Calculated properties

pyrochlore lanthanum dititanate (Fd-3m, cubic), +2% biaxial strain in the (001) plane, other dimensions held | PBEsol | wavenumber of the lowest-lying optical phonon at the Brillouin zone centre (negative if imaginary) -169.2 cm⁻¹
monoclinic LiGeTaO5 (C2/c, monoclinic), +2.4% uniaxial strain along [010] | GLLB-SC | effective mass of electrons 0.80 m0
tetragonal tungsten molybdenum oxide (WMoO6) (P4/nmm, tetragonal) | PET-OMat-S (machine-learned potential) | wavenumber of the lowest-lying optical phonon at the Brillouin zone centre (negative if imaginary) -116.1 cm⁻¹
orthorhombic Ge2O3 (Cmcm, orthorhombic) | LDA | wavenumber of the lowest-lying optical phonon at the Brillouin zone centre (negative if imaginary) 49.94 cm⁻¹
rhombohedral B5AlN6 (R3, rhombohedral), +2% uniaxial strain along [0001], other dimensions held | PBEsol | calculated smallest valence-to-conduction band gap at the same k-point 5.469 eV
orthorhombic hafnium titanium oxide (HfTi3O8) (Cmmm, orthorhombic), +1.5% biaxial strain in the (010) plane | HSE06 | calculated smallest valence-to-conduction band gap at the same k-point 3.547 eV
cubic iron aluminum boride (Fe3AlB) (Pm-3m, cubic) | PET-OMat-S (machine-learned potential) | formation energy -0.1 eV atom⁻¹
trigonal copper cadmium tin oxide (Cu2CdSnO4) (P-3m1, trigonal) | HSEsol | largest local magnetic moment (spin contribution) 0.204 μB
Zr3Ag (Pm-3m), -1% biaxial strain in the (001) plane | revPBE | atomic volume 22 Å3/atom [lab value: unstrained Zr3Ag (P4/mmm): volume 20.78 Å³/atom (diffraction)]
AlTaO4 (P-4m2), at 4.5 GPa | PBE | atomic volume 10 Å3/atom [lab value: AlTaO4 (C2/m) at ambient pressure: volume 11.73 Å³/atom (diffraction)]
trigonal Re4S2Se3Te3 (P3m1, trigonal) | HSEsol | calculated band gap 0.0 eV
LaYO3 (P-3m1) | PBE | cell parameter a 3.810 angstrom | c-axis length 12.09 angstrom | ρ 6.030 g/cm^3 | average nearest-neighbour interatomic distance 2.359 angstrom
InGaSeTe (R3m), -1% biaxial strain in the (0001) plane | SevenNet-0+D3(BJ) (machine-learned potential) (remark: without LO-TO splitting) | highest phonon wavenumber at q = 0 (without LO–TO splitting) 243 cm⁻¹
monoclinic manganese nickel fluoride (MnNi3F8) (P2/m, monoclinic) | PBEsol | atomic volume 11 Å3/atom
tetragonal lanthanum yttrium aluminum oxide (LaYAl2O6) (I-42m, tetragonal) | HSE06@PBE | calculated band gap 5.4 eV
tetragonal Bi-Pd compound Bi2Pd (I4/mmm, tetragonal) | PBE | ρ 11.38 g/cm^3 | average nearest-neighbour interatomic distance 2.999 angstrom | cell parameter a 3.420 angstrom | c-axis length 13.09 angstrom | average Bi-site bond length (14 nearest neighbors) 3.528 angstrom [lab value: density 11.87 g/cm³ (β, X-ray density), a = 3.369, c = 12.98 Å (tetragonal beta phase, single crystal, X-ray diffraction)]
trigonal Cd6S5Se (P3m1, trigonal) | PBE | effective mass of electrons 0.11 m0
CdAuP3 (C2/m) | PBEsol | minimum first-shell coordination distance d_min of P 2.203 angstrom | maximum first-shell bond length around phosphorus 2.642 angstrom
monoclinic hafnium zirconium titanium nitride (Hf2ZrTiN4) (P2/m, monoclinic) | PBEsol | minimum first-shell coordination distance d_min of Hf 2.212 angstrom | maximum first-shell bond length around hafnium 2.251 angstrom
HfZrGe2O8 (C2/m) | SevenNet-0 (machine-learned potential) | Hill-averaged shear modulus GH 68.68 GPa | polycrystalline Young's modulus (Hill) 173.8 GPa | Hill-averaged Poisson ratio 0.266 | polycrystalline longitudinal sound velocity 5.784 km s⁻¹ | polycrystalline shear wave velocity 3.268 km s⁻¹ | Debye temperature from elastic constants 476.9 K
tetragonal Al2PSb (P4/mmm, tetragonal) | PBEsol | formation energy 0.0 eV atom⁻¹
orthorhombic Au-Ni-In-Sn compound Au4NiIn2Sn (Pmm2, orthorhombic) | PBE | atomic volume 20 Å3/atom
3R delafossite CuYO2 | vdW-DF-cx | calculated band gap 2.7 eV [lab value: CuYO2 (phase not stated): optical gap 3.5 eV]
fcc actinium | PBEsol | compression modulus 26 GPa